Simulation summary

Compound & Symmetry & expt. & Functional & Result \\
\hline
Mn3B4 & Immm & - & DFT (r2SCAN) & dν/dP of the highest-wavenumber mode 5.0 cm-1/GPa; Grueneisen coefficient of the highest-lying vibrational mode 1.36; smallest Gruneisen parameter of phonon modes at 50 cm-1 and above 1.04; bulk modulus of elasticity 238 GPa \\
Sc$_{2}$Cu$_{2}$In & P4/mbm, tetragonal & - & DFT (r2SCAN) & dν/dP of the highest-wavenumber mode 4.5 cm-1/GPa; Grueneisen coefficient of the highest-lying vibrational mode 1.73; smallest Gruneisen parameter of phonon modes at 50 cm-1 and above 0.9; bulk modulus of elasticity 93 GPa \\
Sc$_{3}$VO$_{6}$ & R$\bar{3}$, rhombohedral & - & r²SCAN+U & dν/dP of the highest-wavenumber mode 4.7 cm-1/GPa; Grueneisen coefficient of the highest-lying vibrational mode 1.27; smallest Gruneisen parameter of phonon modes at 50 cm-1 and above -0.4; bulk modulus of elasticity 188 GPa \\
SrB6 & Pm-3m & - & DFT (r2SCAN) & dν/dP of the highest-wavenumber mode 10.2 cm-1/GPa; Grueneisen coefficient of the highest-lying vibrational mode 1.28; smallest Gruneisen parameter of phonon modes at 50 cm-1 and above 0.15; bulk modulus of elasticity 153 GPa \\
Sc$_{2}$RuSi$_{2}$ & C2/m, monoclinic & - & DFT (r2SCAN) & dν/dP of the highest-wavenumber mode 3.9 cm-1/GPa; Grueneisen coefficient of the highest-lying vibrational mode 1.19; smallest Gruneisen parameter of phonon modes at 50 cm-1 and above 0.7; bulk modulus of elasticity 129 GPa \\
ordered AgInTe$_{0.5}$S$_{1.5}$ & C2, monoclinic & - & r²SCAN+rVV10 & dν/dP of the highest-wavenumber mode 7.3 cm-1/GPa; Grueneisen coefficient of the highest-lying vibrational mode 1.28; smallest Gruneisen parameter of phonon modes at 50 cm-1 and above -0.7; bulk modulus of elasticity 55 GPa \\
Y$_{4}$C$_{3}$ & I$\bar{4}$3d, cubic & - & DFT (r2SCAN) & dν/dP of the highest-wavenumber mode 3.4 cm-1/GPa; Grueneisen coefficient of the highest-lying vibrational mode 0.52; smallest Gruneisen parameter of phonon modes at 50 cm-1 and above 0.1; bulk modulus of elasticity 82 GPa \\
AgAlO2 & P63/mmc & - & DFT (r2SCAN) & dν/dP of the highest-wavenumber mode 4.8 cm-1/GPa; Grueneisen coefficient of the highest-lying vibrational mode 1.03; smallest Gruneisen parameter of phonon modes at 50 cm-1 and above -1.2; bulk modulus of elasticity 172 GPa \\
Heusler Co$_{2}$TiSi & - & - & DFT (r2SCAN) & dν/dP of the highest-wavenumber mode 2.9 cm-1/GPa; Grueneisen coefficient of the highest-lying vibrational mode 1.95; smallest Gruneisen parameter of phonon modes at 50 cm-1 and above 1.76; bulk modulus of elasticity 217 GPa \\
ScIn$_{3}$S$_{6}$ & R3, rhombohedral & - & DFT (r2SCAN) & dν/dP of the highest-wavenumber mode 7.6 cm-1/GPa; Grueneisen coefficient of the highest-lying vibrational mode 1.91; smallest Gruneisen parameter of phonon modes at 50 cm-1 and above 0.7; bulk modulus of elasticity 84 GPa \\
clinohedrite (CaZnSiO$_{4}$·H$_{2}$O) & - & - & DFT (r2SCAN) & dν/dP of the highest-wavenumber mode -14.0 cm-1/GPa; Grueneisen coefficient of the highest-lying vibrational mode -0.40; smallest Gruneisen parameter of phonon modes at 50 cm-1 and above -1.5; bulk modulus of elasticity 95 GPa \\
MgAl$_{2}$O$_{4}$ & Cmcm, orthorhombic & bulk modulus 204 GPa (powder, X-ray diffraction in a helium-loaded diamond anvil cell) & DFT (r2SCAN) & dν/dP of the highest-wavenumber mode 4.6 cm-1/GPa; Grueneisen coefficient of the highest-lying vibrational mode 1.24; smallest Gruneisen parameter of phonon modes at 50 cm-1 and above 0.89; bulk modulus of elasticity 218 GPa \\
pyrochlore-type PbTcO$_{3}$ & - & - & DFT (r2SCAN) & dν/dP of the highest-wavenumber mode 7.1 cm-1/GPa; Grueneisen coefficient of the highest-lying vibrational mode 1.73; smallest Gruneisen parameter of phonon modes at 50 cm-1 and above 0.21; bulk modulus of elasticity 162 GPa \\
Te$_{2}$O$_{3}$F$_{2}$ & P$\bar{1}$, triclinic & - & r²SCAN+rVV10 & dν/dP of the highest-wavenumber mode -0.8 cm-1/GPa; Grueneisen coefficient of the highest-lying vibrational mode -0.04; smallest Gruneisen parameter of phonon modes at 50 cm-1 and above -0.54; bulk modulus of elasticity 33 GPa \\
MgSn$_{2}$O$_{3}$ & Pnma, orthorhombic & - & DFT (r2SCAN) & dν/dP of the highest-wavenumber mode 7.6 cm-1/GPa; Grueneisen coefficient of the highest-lying vibrational mode 0.63; smallest Gruneisen parameter of phonon modes at 50 cm-1 and above 0.02; bulk modulus of elasticity 47 GPa \\
Pb$_{3}$Mn$_{5}$V$_{2}$O$_{16}$ & P$\bar{3}$m1, trigonal & - & r²SCAN+U & dν/dP of the highest-wavenumber mode 2.0 cm-1/GPa; Grueneisen coefficient of the highest-lying vibrational mode 0.28; smallest Gruneisen parameter of phonon modes at 50 cm-1 and above -0.29; bulk modulus of elasticity 125 GPa \\
Pt$_{3}$Sb & I4/mmm, tetragonal & - & DFT (r2SCAN) & dν/dP of the highest-wavenumber mode 1.9 cm-1/GPa; Grueneisen coefficient of the highest-lying vibrational mode 2.10; smallest Gruneisen parameter of phonon modes at 50 cm-1 and above 1.5; bulk modulus of elasticity 184 GPa \\
layered perovskite Sr$_{2}$TiO$_{4}$ & - & - & DFT (r2SCAN) & dν/dP of the highest-wavenumber mode 4.6 cm-1/GPa; Grueneisen coefficient of the highest-lying vibrational mode 1.14; smallest Gruneisen parameter of phonon modes at 50 cm-1 and above 0.3; bulk modulus of elasticity 139 GPa \\
ZnS & P6$_{3}$mc, hexagonal & ZnS (cubic, F-43m): bulk modulus 77.1 GPa & DFT (r2SCAN) & dν/dP of the highest-wavenumber mode 4.8 cm-1/GPa; Grueneisen coefficient of the highest-lying vibrational mode 1.11; smallest Gruneisen parameter of phonon modes at 50 cm-1 and above -1.1; bulk modulus of elasticity 79 GPa \\
LaPtGe & I4$_{1}$md, tetragonal & bulk modulus 144 GPa (tetragonal, non-centrosymmetric ordered alpha-ThSi2 type, 300 K, high-pressure synchrotron powder XRD) & DFT (r2SCAN) & dν/dP of the highest-wavenumber mode 4.3 cm-1/GPa; Grueneisen coefficient of the highest-lying vibrational mode 2.04; smallest Gruneisen parameter of phonon modes at 50 cm-1 and above 1.4; bulk modulus of elasticity 107 GPa \\
Zn4Te3Se & P-43m & - & r²SCAN+rVV10 & dν/dP of the highest-wavenumber mode 7.5 cm-1/GPa; Grueneisen coefficient of the highest-lying vibrational mode 2.16; smallest Gruneisen parameter of phonon modes at 50 cm-1 and above -1.5; bulk modulus of elasticity 55 GPa \\
WSeS & P$\bar{3}$m1, trigonal & - & r²SCAN+rVV10 & dν/dP of the highest-wavenumber mode 3.5 cm-1/GPa; Grueneisen coefficient of the highest-lying vibrational mode 0.33; smallest Gruneisen parameter of phonon modes at 50 cm-1 and above 0.17; bulk modulus of elasticity 41 GPa \\
SrTaO$_{3}$ & P4/mbm, tetragonal & - & DFT (r2SCAN) & dν/dP of the highest-wavenumber mode 6.0 cm-1/GPa; Grueneisen coefficient of the highest-lying vibrational mode 1.58; smallest Gruneisen parameter of phonon modes at 50 cm-1 and above 0.0; bulk modulus of elasticity 186 GPa \\
BaGa$_{2}$B$_{2}$O$_{7}$ & Cmcm, orthorhombic & - & DFT (r2SCAN) & dν/dP of the highest-wavenumber mode 4.7 cm-1/GPa; Grueneisen coefficient of the highest-lying vibrational mode 0.29; smallest Gruneisen parameter of phonon modes at 50 cm-1 and above -1.8; bulk modulus of elasticity 86 GPa \\
Y$_{2}$PtSi$_{3}$ & P6/mmm, hexagonal & - & DFT (r2SCAN) & dν/dP of the highest-wavenumber mode 6.4 cm-1/GPa; Grueneisen coefficient of the highest-lying vibrational mode 1.46; smallest Gruneisen parameter of phonon modes at 50 cm-1 and above 0.8; bulk modulus of elasticity 111 GPa \\
B2 ScCd & Pm-3m & - & DFT (r2SCAN) & dν/dP of the highest-wavenumber mode 4.3 cm-1/GPa; Grueneisen coefficient of the highest-lying vibrational mode 1.80; smallest Gruneisen parameter of phonon modes at 50 cm-1 and above 1.8; bulk modulus of elasticity 73 GPa \\
Li$_{4}$Ca$_{2}$MgSi$_{2}$N$_{6}$ & C2/m, monoclinic & - & DFT (r2SCAN) & dν/dP of the highest-wavenumber mode 5.0 cm-1/GPa; Grueneisen coefficient of the highest-lying vibrational mode 0.61; smallest Gruneisen parameter of phonon modes at 50 cm-1 and above -5.3; bulk modulus of elasticity 104 GPa \\
Cu3GeO2(PO4)2 & P21/m & - & DFT (r2SCAN) & dν/dP of the highest-wavenumber mode 3.3 cm-1/GPa; Grueneisen coefficient of the highest-lying vibrational mode 0.25; bulk modulus of elasticity 86 GPa \\
Fe3O4 & Cmcm & Fe3O4 (magnetite (spinel), Fd-3m): bulk modulus 183 GPa (298 K, isothermal, K' fixed at 4.0, X-ray diffraction) & r²SCAN+U & dν/dP of the highest-wavenumber mode 3.3 cm-1/GPa; Grueneisen coefficient of the highest-lying vibrational mode 1.06; smallest Gruneisen parameter of phonon modes at 50 cm-1 and above 0.88; bulk modulus of elasticity 196 GPa \\
CrRh$_{3}$ & Pm$\bar{3}$m, cubic & - & DFT (r2SCAN) & dν/dP of the highest-wavenumber mode 2.4 cm-1/GPa; Grueneisen coefficient of the highest-lying vibrational mode 2.44; smallest Gruneisen parameter of phonon modes at 50 cm-1 and above 1.8; bulk modulus of elasticity 241 GPa \\
Ba3PdAl10O20 & C2/m & - & DFT (r2SCAN) & dν/dP of the highest-wavenumber mode 5.3 cm-1/GPa; Grueneisen coefficient of the highest-lying vibrational mode 0.75; smallest Gruneisen parameter of phonon modes at 50 cm-1 and above -0.2; bulk modulus of elasticity 132 GPa \\
Mn3AuN & Pm-3m & - & DFT (r2SCAN) & dν/dP of the highest-wavenumber mode 7.2 cm-1/GPa; Grueneisen coefficient of the highest-lying vibrational mode 1.78; smallest Gruneisen parameter of phonon modes at 50 cm-1 and above 1.13; bulk modulus of elasticity 148 GPa \\